Simulation summary

At the PBE0 level, antifluorite Na2S shows a calculated lowest direct bandgap of 4.118 eV. At the DFT-LDA level, tetragonal Zn5S2SeTe2 (I-4m2, No. 119) shows a second-order elastic constant C13 of 67.56 GPa, a second-order elastic constant C33 of 97.80 GPa, a second-order elastic constant C44 of 35.84 GPa, a Poisson's ratio from the Hill-averaged bulk and shear moduli of 0.347, a longitudinal wave speed cL in a polycrystal of 4.579 km s⁻¹ and a polycrystalline shear wave velocity of 2.214 km s⁻¹. According to PBE+U, tetragonal Ba3SnTi2O9 (P4/mmm, No. 123) has an electron effective mass of 0.39 m₀. According to DFT (PBE), Au2CuGe3 (P-3m1) has a formation enthalpy of 0.03 eV per atom. According to DFT (PBEsol), TiIr2PtSi4 (Pm) (-2% uniaxial strain along [010]) has a near-Fermi-level density of states (DOS, window half-width ≈ 0.2 eV) of 0.482 states/eV per atom, an energy difference ΔE with respect to the unstrained lattice of 1.511 meV per atom and a uniaxial stress (+ tensile, − compressive) of -1.621 GPa. At the MACE-MPA-0 (machine-learned potential) level, rock-salt MnO (Fm-3m, No. 225) (remark: not the ground state) shows a longitudinal wave speed cL in a polycrystal of 7.277 km s⁻¹, a polycrystalline shear wave velocity of 3.603 km s⁻¹ and an elastic-constant Debye temperature TD of 530.7 K. As measured, it has a longitudinal speed of sound of 6.669 km/s (rock salt, 296 K, Hill average of single-crystal constants, pulse ultrasonics), a transverse speed of sound of 3.587 km/s (rock salt, single crystal, 280 K, Hill average from single-crystal constants, ultrasonic pulse) and a Debye temperature of 525.7 K (298 K, from elastic constants). At the DFT (PBEsol) level, tetragonal TlNaO (P4/nmm, No. 129) shows a near-Fermi-level density of states (DOS, window half-width ≈ 0.2 eV) of 0.315 states/eV per atom. At the MACE-MPA-0 (machine-learned potential) level, tetragonal Ba2SbTaO6 (P4/mmm, No. 123) shows a volume per atom of 15.6 A^3/atom. According to DFT (PBE), L10 VIr (P4/mmm) (-0.75% biaxial strain in the (001) plane) (remark: without LO-TO splitting) has a highest phonon wavenumber at q = 0 (without LO–TO splitting) of 241 cm⁻¹. At the DFT (PBE) level, hexagonal NbAs (P-6m2, No. 187) shows a volume per atom of 17.8 A^3/atom. Experiment gives NbAs (I41md) a volume of 17.39 Å³/atom (diffraction). According to r2SCAN meta-GGA, WMoN2 (P63/mmc) (+3% biaxial strain in the (0001) plane) has an out-of-plane strain normal to (0001) of -1.694 %. According to DFT (PBEsol), orthorhombic MgHgZn2O4 (Ima2, No. 46) (remark: doubtful: the gap is so narrow that the bands may be inverted) has a direction-averaged hole mass mh (harmonic mean) of 0.277 m₀. According to LAK, monoclinic ZrWMo2N4 (P2/m, No. 10) has a near-Fermi-level density of states (DOS, window half-width ≈ 0.2 eV) of 0.454 states/eV per atom. According to DFT (PBEsol), Zn3SeTe2 (I-4m2) (+2.4% uniaxial strain along [001]) has a calculated lowest direct bandgap of 0.942 eV. At the r2SCAN meta-GGA level, hexagonal La2Ni8GaCu (P-6m2, No. 187) shows a formation enthalpy of -0.29 eV per atom. At the DFT-LDA level, monoclinic HfTi7Si8 (Cm, No. 8) (uniaxial [010] strain of -2.4%, laterally clamped) shows a near-Fermi-level density of states (DOS, window half-width ≈ 0.4 eV) of 0.375 states/eV per atom, an energy difference ΔE with respect to the unstrained lattice of 8.403 meV per atom and a uniaxial stress (+ tensile, − compressive) of -7.480 GPa. According to PBE+D3, cubic Li5SbO (F-43m, No. 216) has an electron effective mass of 0.13 m₀. According to r2SCAN meta-GGA, rhombohedral NbSi3CGe3 (R3m, No. 160) has a formation enthalpy of 0.33 eV per atom. According to DFT (PBEsol), tetragonal YSi2TaO8 (I-4m2, No. 119) has a static dielectric constant ε0 of 12.5. At the HSE06@PBE level, a free-standing 2D crystal of GaS (+1.6% in-plane uniaxial strain perpendicular to the shortest lattice vector, other dimensions fixed) shows an E_vac − E_CBM of 3.62 eV. According to PET-OMat-S (machine-learned potential), tetragonal Fe2CoPd (P4/mmm, No. 123) (remark: without LO-TO splitting) has a highest phonon wavenumber at q = 0 (without LO–TO splitting) of 262 cm⁻¹. At the r2SCAN meta-GGA level, GaAl5P3As3 (P3m1) (at 4 GPa) shows an a of 3.883 angstrom, a unit-cell parameter c of 19.03 angstrom, a density of 3.490 g/cm^3, a mean nearest-neighbour (NN) spacing of 2.362 angstrom, a shortest bond length from Al to its first coordination sphere of 2.336 angstrom and a first-shell Al bond distance (max.) of 2.418 angstrom. At the DFT (PBEsol) level, Hf2Ag (I4/mmm) shows a near-Fermi-level density of states (DOS, window half-width ≈ 0.2 eV) of 0.416 states/eV per atom and an avg. Fermi velocity vF of 4.686 10⁵ m/s. At the DFT (PBE) level, cubic GeTe (Fm-3m, No. 225) shows a calculated lowest direct bandgap of 0.378 eV. According to DFT (PBE), Zr2Nb3N5 (R-3m) has a volume per atom of 11.3 A^3/atom. According to r2SCAN meta-GGA, monoclinic TiSiO4 (P2, No. 3) (remark: doubtful) has a direction-averaged hole mass mh (harmonic mean) of 2.295 m₀. At the PBE+D3 level, rhombohedral Bi2TeI (R-3m, No. 166) (biaxially strained by -2.4% in the (0001) plane) shows an energy difference ΔE with respect to the unstrained lattice of 6.993 meV per atom and a half-trace of the in-plane stress tensor (compression negative) of -1.255 GPa. According to MACE-MPA-0 (machine-learned potential), trigonal Mg2ZnO3 (P3m1, No. 156) (P3m1 configuration, 17% heteroatomic pairs) has a volume per atom of 12.2 A^3/atom. According to DFT (PBEsol), Mo6PtAl (Pm-3) has an a of 4.943 angstrom, a density of 10.97 g/cm^3 and a mean nearest-neighbour (NN) spacing of 2.514 angstrom. According to SevenNet-0+D3(BJ) (machine-learned potential), a sheet of TiPt2S2Se4 (+2% uniaxial strain along a shortest lattice vector) has an energy difference ΔE with respect to the unstrained lattice of 1.422 meV per atom and a uniaxial stress (tension positive) of 0.683 N/m. According to DFT (PBE), MgSc2S4 (Fd-3m) has a volume per atom of 21.8 A^3/atom. Measurements on it find a volume of 21.43 Å³/atom (diffraction). At the MACE-MPA-0 (machine-learned potential) level, monoclinic Ta2W3 (C2/m, No. 12) shows a formation enthalpy of -0.08 eV per atom.